{"compound": "K2NiP2", "space_group": "Cmcm", "method": "r2SCAN+rVV10", "ρ_calc [g cm⁻³]": 2.77, "energy relative to competing phases [meV per atom]": -31, "atomisation energy per atom [eV/atom]": 3.35}
{"compound": "NaCl-type BiSc", "method": "PBEsol, quasi-harmonic to first order", "mean linear CTE (300–1000 K, PBEsol) [ppm/K]": 12.3, "direction-averaged linear CTE at 300 K from PBEsol [ppm/K]": 11.9, "average Grüneisen parameter at 300 K (PBEsol)": 1.49}
{"compound": "Zn2TeO3Cl2", "space_group": "P2_1/c, monoclinic", "method": "r2SCAN+D4", "formation energy from the elements [eV/atom]": -1.40}
{"compound": "Li3HS", "space_group": "Pm-3m, cubic", "method": "r2SCAN meta-GGA", "ρ_calc [g cm⁻³]": 1.64, "energy relative to competing phases [meV per atom]": 57, "atomisation energy per atom [eV/atom]": 3.04}
{"compound": "SnHgMg", "space_group": "P4mm, tetragonal", "method": "r2SCAN, for the best-conducting or the mean polarisation", "lowest plasmon energy for the electric field along the most conductive direction or averaged over directions [eV]": 11.20}
{"compound": "ZrZnS2Cl2", "space_group": "P-3m1, trigonal", "method": "r2SCAN+D4, averaged at 300 K", "direction-averaged hole mass [mₑ]": 0.51}
{"compound": "CaRhBeSi2", "space_group": "P4/nmm", "method": "DFT (PBE)", "V/N [A^3/atom]": 16.2}
{"compound": "B2 KCl", "space_group": "Pm-3m", "method": "HSE06 hybrid DFT", "computed bandgap [eV]": 6.52, "observed": "KCl (Fm-3m): band gap = 8.7 eV"}
{"compound": "HfReSi", "space_group": "P-62m", "method": "r2SCAN+rVV10", "largest principal plasma frequency [eV]": 3.22, "plasma frequency anisotropy (ωp,max − ωp,min) [eV]": 1.41}
{"compound": "Pb5Tl2F12", "space_group": "I4/mmm, tetragonal", "method": "r2SCAN, of the electrons alone, at long wavelengths", "optical birefringence": 0.040, "refractive index (RI)": 1.861}
{"compound": "Yb3Tl2H2", "space_group": "I4/mmm", "method": "r2SCAN meta-GGA", "magnetic moment per atom [μB per atom]": 0.00}
{"compound": "LiYI4", "space_group": "P2/m", "method": "r2SCAN+rVV10", "hole effective mass in the heaviest direction [mₑ]": 7.51, "vertical energy spacing from the valence band edge to the next band below [eV]": 0.13, "minimum interband spacing to the next-higher band over near-edge electron states [eV]": 1.32, "smallest separation ΔE_min to the next band for near-edge hole states [eV]": 0.01, "energy of the lowest opposite-spin conduction state above the conduction band minimum [eV]": 0.00, "abs(Ev↑ − Ev↓) [eV]": 0.00}
{"compound": "ZrNF", "space_group": "P21/c", "method": "r2SCAN, on the structure from HSE06, of the electrons alone, at long wavelengths", "refractive index n (r2SCAN)": 2.358, "Δn (r2SCAN)": 0.669}
{"compound": "NaCs2PO4", "space_group": "P2_1/m, monoclinic", "method": "r2SCAN meta-GGA", "ρ_calc [g cm⁻³]": 4.41, "energy relative to competing phases [meV per atom]": -27, "atomisation energy per atom [eV/atom]": 4.53}
{"compound": "La3YI2O12Cl2", "space_group": "P21212", "system": "compare: mixture", "method": "RPBE", "volume V from the Hammer–Hansen–Nørskov functional (RPBE) [A^3/atom]": 16.76, "energy of formation E_f at the RPBE level [eV/atom]": -1.778}
{"compound": "PtCaP", "space_group": "P-6m2, hexagonal", "method": "r2SCAN meta-GGA", "formation energy from the elements [eV/atom]": -1.26}